Simulation summary

Task: estimate the Boltzmann equation in r2SCAN, with P's mass set to 200 result for Cu3PSe2S2 (C2) (temperature: 300, mass of: P, mass: 200.0).
Answer: share of κ_lat due to interband phonon tunnelling at 300 K (r2SCAN, Boltzmann equation, mass substitution on one element) 2.82 %, r2SCAN BTE 4ph share of heat-carrying phonon scattering at T = 300 K with mass substitution on one element 12.8 %, phonon MFP at 50% κL accumulation at 300 K from the r2SCAN BTE with the atomic mass of one element modified 117.4 nm, r2SCAN phonon thermal conductivity in the a direction at 300 K from Boltzmann transport theory with one element's mass artificially altered 4.59 W/mK, phonon thermal conductivity along the b axis at T = 300 K from r²SCAN Boltzmann transport calculations with the mass of one atomic species modified 3.86 W/mK and r²SCAN Boltzmann transport lattice thermal conductivity κ_lat along c at 300 K with an artificial mass for one element 4.14 W/mK

Task: estimate the PBEsol, from the optical spectrum result for MoSc2 (P4/nmm, #129) (wavelength: 633, thickness: 10).
Answer: conduction-electron plasma energy 3.21 eV

Task: estimate the Boltzmann equation in the hybrid HSE06 result for BeCu2GeTe4 (I-4, #82) (temperature: 300).
Answer: orientationally averaged κph at T = 300 K from the BTE with HSE06 force constants 9.84 W/mK, min. principal κL (300 K, BTE, HSE06) 9.81 W/mK, κL anisotropy (max/min) at 300 K from the HSE06 phonon BTE 1.01, average phonon broadening relative to mode frequency at 300 K from the BTE with the HSE06 hybrid functional 1.12 % and off-diagonal fraction κOD/κL at 300 K from phonon Boltzmann transport at the HSE06 level 0.69 %

In experiments on CaSi2O5 (P-1), the formation enthalpy is -2483 kJ/mol (by high-temperature oxide melt calorimetry).
Q: What does r2SCAN give for CaSi2O5 (Pbam, #55)?
A: The formation energy from the elements is -3.04 eV per atom.

Q: What does r2SCAN+rVV10 give for a (010) slab of RhZr3O (Cmcm, #63)?
A: The vacuum work function is 3.69 eV.

Task: estimate the r2SCAN result for Ta4ScC4 (C2/m, #12).
Answer: magnetic moment 0.00 Bohr magnetons per atom

Q: What does r2SCAN+rVV10 give for Ag3La2RbTe8 (Cm, #8)?
A: The density ρ is 6.14 g/cm^3, the energy relative to competing phases is 93 meV per atom, the E_coh is 3.59 eV per atom and the total DOS at the Fermi energy is 0.26 per eV per atom.

Task: estimate the r2SCAN result for PaCF (R-3m, #166).
Answer: density ρ 9.84 g/cm^3, energy relative to competing phases -11 meV per atom and E_coh 6.98 eV per atom

Task: estimate the an independent-particle absorption spectrum (r2SCAN, shifted to HSE06's gap) result for ordered Sb2Se0.75S2.25 (P-1, #2).
Answer: calculated absorption onset relative to the band gap 0.09 eV, birefringence Δn at 589 nm 1.180 and refractive index at 589 nm 4.75

Task: estimate the HSE06 with spin-orbit coupling where it matters, averaged at 300 K, over all directions result for RuMgLaSrO6 (Pc, #7) (remark: without spin-orbit coupling).
Answer: HSE06 mean hole effective mass mh* 3.69 m_0

Task: estimate the r2SCAN+U+rVV10, without spin-orbit coupling, over all directions result for ZnTiF6 (R-3).
Answer: effective mass of electrons 15.22 m_0

Q: What does r2SCAN give for ScAgIn2 (P4/mmm)?
A: The bulk modulus is 77 GPa.